{"compound": "ordered Sn0.125Ge0.875", "space_group": "P3m1", "system": "under biaxial strain of -1.5% in the (0001) plane", "method": "PBEsol", "mean biaxial stress (tension positive) [GPa]": -2.317}
{"compound": "ordered Ga0.875Al0.125Sb0.375As0.625", "space_group": "Cm", "method": "r²SCAN", "remark": "doubtful: the gap is so narrow that the bands may be inverted", "electron effective mass [m₀]": 0.05}
{"compound": "2H-tungsten telluride", "method": "r2SCAN+rVV10", "cell volume per atom [Å3/atom]": 26}
{"compound": "CdZnW2O8", "space_group": "P2", "method": "PBE", "a [Å]": 4.910, "b lattice parameter [Å]": 5.973, "c [Å]": 5.050, "density [g cm⁻³]": 7.553, "nearest-neighbor distance averaged over all atoms [Å]": 1.906, "lattice parameter β (conventional cell) [°]": 91.15}
{"compound": "CoFeSr2O6", "space_group": "P4/mmm", "method": "PBEsol", "near-Fermi-level density of states (DOS, window half-width ≈ 0.2 eV) [states/eV per atom]": 0.366, "degree of spin polarisation around EF [%]": -55.62, "max. atomic spin moment ms [Bohr magnetons]": 2.699}
{"compound": "clinopyroxene MgGeO3", "space_group": "C2/c", "system": "at 1.5 GPa", "method": "PBE", "reciprocal of the direction-averaged inverse hole effective mass [m₀]": 2.116}
{"compound": "ordered HgS0.5Se0.5", "space_group": "P3m1", "system": "(0001) in-plane biaxial strain of +2.4%, no out-of-plane cell relaxation", "method": "B3PW91", "theoretical band gap [eV]": 0.0}
{"compound": "InGaZnO4 (IGZO)", "space_group": "R3m", "system": "-2.4% [0001] uniaxial strain", "method": "PBEsol", "average transverse strain [%]": 0.827}
{"compound": "ordered Mg0.25Cd0.5Zn0.25Se", "space_group": "R3m", "system": "at the lattice parameters of MgCd2ZnS4", "method": "PBEsol", "remark": "without LO-TO splitting", "highest-frequency Γ mode without LO–TO splitting [cm-1]": 364}
{"compound": "CaTa2O6", "space_group": "P42/mnm", "system": "+2.4% biaxial strain in the (100) plane", "method": "WC", "theoretical lowest direct bandgap [eV]": 2.516}
{"compound": "TiGeSi4N8", "space_group": "F-43m", "method": "PBEsol", "K0 [GPa]": 274}
{"compound": "orthorhombic calcium bromide", "method": "PBEsol", "lowest optical phonon frequency at Γ (imaginary shown as negative) [cm-1]": 36.45, "average electronic part of the relative permittivity": 3.315, "zero-frequency electronic refractive index (directional average)": 1.821}
{"compound": "LiScHf2O6", "space_group": "Pmm2", "method": "PW91", "enthalpy of formation [eV/atom]": -3.2}
{"compound": "Zn2MnO3", "space_group": "Immm", "method": "r²SCAN", "total magnetic moment per atom [μB per atom]": 0.0}
{"compound": "Hf4NbTa5Si6", "space_group": "P3", "method": "PBE", "remark": "doubtful: it includes the strain energy of another functional's geometry", "enthalpy of formation [eV/atom]": -0.6}
{"compound": "Pt2GeSi", "space_group": "P21/m", "system": "+3% biaxial strain in the (010) plane", "method": "PBEsol", "longest Si bond length in the first coordination shell [Å]": 2.957, "ε⊥ (normal to the (010) plane) [%]": -3.671}
{"compound": "ordered Ta0.25Nb0.75Se2", "space_group": "P2/m", "method": "PBEsol", "a [Å]": 5.741, "b lattice parameter [Å]": 3.401, "c [Å]": 13.05, "density [g cm⁻³]": 7.116, "nearest-neighbor distance averaged over all atoms [Å]": 2.547, "lattice parameter β (conventional cell) [°]": 90.02}
{"compound": "Nb4Pb3Sr3S16", "space_group": "C2/m", "method": "PBEsol", "theoretical lowest direct bandgap [eV]": 1.596}
{"compound": "SnF2 (tin(II) fluoride)", "space_group": "P41212", "system": "under biaxial strain of -1% in the (110) plane", "method": "CHGNet 0.3.0 (machine-learned potential)", "cell volume per atom [Å3/atom]": 18, "measured": "unstrained SnF2 (P212121): volume = 18.11 Å³/atom (diffraction)"}
{"compound": "AgEuAs", "space_group": "P63/mmc", "method": "r²SCAN", "remark": "doubtful: the cell isn't fully relaxed", "total magnetic moment per atom [μB per atom]": 2.3, "measured": "saturation moment per atom = 2.217 μB (single crystal, in a saturating field, in the basal plane, 2 K, dc magnetization at 9 T)"}
{"compound": "chalcopyrite copper indium diselenide", "system": "-1% [001] uniaxial strain", "method": "MACE-MPA-0+D3(BJ) (machine-learned potential)", "elastic strain energy [meV/atom]": 0.224, "σ (uniaxial, tension positive) [GPa]": -0.290}
{"compound": "Sn3Si4C3Ge4", "space_group": "R3m", "method": "r2SCAN+rVV10", "near-Fermi-level density of states (DOS, window half-width ≈ 0.4 eV) [states/eV per atom]": 0.249}
{"compound": "Ti2NbHfO8", "space_group": "Cmm2", "method": "MS2", "total magnetic moment per atom [μB per atom]": 0.1}
{"compound": "rock-salt TiC", "space_group": "Fm-3m", "system": "+1% uniaxial strain along [001]", "method": "MEAM (force field)", "remark": "without LO-TO splitting", "highest-frequency Γ mode without LO–TO splitting [cm-1]": 704}
{"compound": "ordered In0.75Ga0.25Te0.25Se0.75", "space_group": "Pm", "system": "under biaxial strain of -2.25% in the (001) plane", "method": "r2SCAN+D3(BJ)", "reciprocal of the direction-averaged inverse hole effective mass [m₀]": 0.293, "elastic strain energy [meV/atom]": 8.551, "mean biaxial stress (tension positive) [GPa]": -2.080}
{"compound": "CuSbBr4", "space_group": "P2/m", "system": "external pressure of 2 GPa", "method": "LDA", "longest Cu bond length in the first coordination shell [Å]": 2.567, "volume strain εV [%]": -4.766}
{"compound": "tetragonal lanthanum oxychloride", "space_group": "P4/nmm", "system": "(100) in-plane biaxial strain of +4.5%, no out-of-plane cell relaxation", "method": "LAK", "elastic strain energy [meV/atom]": 36.34, "mean biaxial stress (tension positive) [GPa]": 5.808}
{"compound": "NaC", "space_group": "I41/acd", "method": "LDA", "K0 [GPa]": 37}
{"compound": "YTaBr7F", "space_group": "P1", "method": "PBE+D3(BJ)", "theoretical band gap [eV]": 1.6}
{"compound": "CaSO4 (calcium sulphate)", "space_group": "F-43m", "system": "external pressure of 1 GPa", "method": "SCAN", "cell volume per atom [Å3/atom]": 25, "measured": "CaSO4 (Cmcm) at ambient pressure: volume = 12.71 Å³/atom (diffraction)"}
{"compound": "TiTaSiGe", "space_group": "Pmmn", "method": "revPBE", "theoretical band gap [eV]": 0.0}
{"compound": "ordered SnZr0.5Ti0.5O3", "space_group": "Pmm2", "system": "at the lattice parameters of Pb2ZrTiO6", "method": "PBEsol", "remark": "without LO-TO splitting", "highest-frequency Γ mode without LO–TO splitting [cm-1]": 734}